{"formula": "ordered K0.5Rb2.5AuBr2", "sg": "C2/m", "xc": "hybrid DFT (HSE06)", "average bond length from Rb to its 6 closest atoms [angstrom]": 3.505, "average bond length from K to its 6 closest atoms [angstrom]": 3.425}
{"formula": "palladium gold antimonide Pd5Au2Sb", "sg": "I4/mmm", "xc": "DFT (r2SCAN)", "volume per atom [Å3/atom]": 16.2}
{"formula": "RbScGeBr6", "sg": "P312", "case": "(11-20) surface, 3.5 Å film", "xc": "hybrid DFT (HSE06)", "calculated bandgap energy [eV]": 3.68}
{"formula": "Nb-Ru-Ni-Al compound NbRuNiAl", "sg": "F-43m", "case": "Pd-on-Ru substitution, sublattice concentration 1/8", "xc": "hybrid DFT (HSE06)", "average DOS within approximately ±0.4 eV of the Fermi level [states/eV per atom]": 0.639}
{"formula": "Pd-Ga-Al compound Pd2Ga2Al", "sg": "P-3m1", "case": "(0001) face, 10.3 Å slab", "xc": "hybrid DFT (HSE06)", "calculated bandgap energy [eV]": 0.00}
{"formula": "cadmium tin tungsten oxide CdSnWO6", "sg": "P42nm", "case": "(1 0 0) face, 7.3 Å slab", "xc": "DFT (r2SCAN)", "ionisation energy [eV]": 7.70}
{"formula": "(1 0 1)-oriented ZnAu2At4 surface", "sg": "I-42m", "case": "11.4 Å slab", "xc": "hybrid DFT (HSE06)", "calculated bandgap energy [eV]": 1.89}
{"formula": "Pt5PdCo4Ni2", "sg": "Imm2", "xc": "DFT (r2SCAN)", "spin polarization around the Fermi energy [%]": -60.94, "largest on-site spin moment [μ_B]": 2.255}
{"formula": "Nb-Pt-Ga compound Nb2PtGa3", "sg": "P63/mmc", "xc": "DFT (r2SCAN)", "volume per atom [Å3/atom]": 15.5}
{"formula": "(11-20)-oriented YLaGeSe surface", "sg": "R3m", "case": "8.4 Å slab", "xc": "DFT (PBEsol)", "work function φ [eV]": 3.41}
{"formula": "(1 1 0)-oriented La5As4S surface", "sg": "I4/mmm", "case": "9.1 Å slab", "xc": "r2SCAN+D4", "average DOS within approximately ±0.2 eV of the Fermi level [states/eV per atom]": 0.281}
{"formula": "ordered Hf1.5Zr0.5Pd", "sg": "P4mm", "xc": "PET-OMAD-S (machine-learned potential)", "elastic stiffness constant C44 [GPa]": 74.31, "Poisson's ratio (Voigt–Reuss–Hill average)": 0.352, "longitudinal sound velocity v_l (polycrystalline) [km/s]": 3.918, "polycrystalline transverse sound velocity [km/s]": 1.870, "Debye temperature from elastic constants [K]": 234.5}
{"formula": "SrBiF5", "sg": "C2/c", "case": "(110) surface, 8.4 Å film", "xc": "DFT (PBEsol)", "calculated smallest direct gap [eV]": 4.981}
{"formula": "ordered Mg1.5Zn0.5Pt3Si", "sg": "R3m", "xc": "DFT (r2SCAN)", "remark": "doubtful: the cell and its end members may not have kept one structure", "ΔH_mix relative to Mg2Pt3Si (R-3m) and Zn2Pt3Si (R-3m) [meV/atom]": -7.054}
{"formula": "(0 1 0)-oriented HgBa2AsSb surface", "sg": "P21/m", "case": "9.4 Å slab", "xc": "DFT (r2SCAN)", "nearest-neighbor distance averaged over all atoms [angstrom]": 2.817, "separation of the film's two opposite outermost atomic planes [angstrom]": 7.564, "shortest interatomic contact [angstrom]": 2.447}
{"formula": "M'-YTaO4", "sg": "P2/c", "case": "Sc substituting for Ta, 1 in 4", "xc": "r2SCAN+rVV10", "calculated largest energy gap near the Fermi level [eV]": 3.745, "calculated highest occupied to lowest unoccupied eigenvalue gap [eV]": 0.681, "observed": "undoped YTaO4 (P2/c): band gap = 5.1 eV (powder, absorption edge and luminescence excitation)"}
{"formula": "InGa3AlSb5", "sg": "P1", "case": "neutral Al-on-Ga antisite (site 1 of 3), 30-atom cell", "xc": "DFT (PBEsol)", "average outward movement of the atoms coordinating the defect site [angstrom]": 0.012, "max. displacement of host atoms [angstrom]": 0.014}
{"formula": "ordered GeSe0.375S0.125Te0.5", "case": "ultrathin sheet", "xc": "DFT (PBEsol)", "alloy formation energy referenced to the corresponding Ge2SeTe and Ge2STe sheets [meV/atom]": -0.450}
{"formula": "alpha-Sn", "sg": "Fd-3m", "case": "substitutional Ti, sublattice concentration 1/32", "xc": "optB88-vdW", "ΔE_sub [eV]": 1.68}
{"formula": "SrCaCr2O8", "sg": "I-4m2", "case": "(100) surface, 7.4 Å film", "xc": "DFT (r2SCAN)", "surface energy per unit area [J m⁻²]": 0.34}
{"formula": "ordered Hf0.6Zr0.4S1.8Se0.2", "sg": "P3m1", "case": "P-on-S substitution (site 7 of 9), sublattice concentration 1/27", "xc": "r2SCAN+rVV10", "remark": "doubtful: it includes the strain energy of another functional's geometry", "ΔE_sub [eV]": 3.06}
{"formula": "barium gold nickel fluoride BaAuNiF6", "sg": "C2", "xc": "GW (G0W0@HSE06)", "calculated bandgap energy [eV]": 5.49}
{"formula": "cesium potassium indium bromide Cs2KInBr4", "sg": "P2/m", "case": "neutral Cs antisite on the K site, 32-atom supercell, elemental reference states", "xc": "DFT (PBEsol)", "ΔE_f [eV]": -0.02}
{"formula": "La4SbP2Se", "sg": "P2/m", "case": "neutral O in an interstitial position, supercell of 32 atoms", "xc": "hybrid DFT (HSE06)", "average DOS within approximately ±0.4 eV of the Fermi level [states/eV per atom]": 0.173}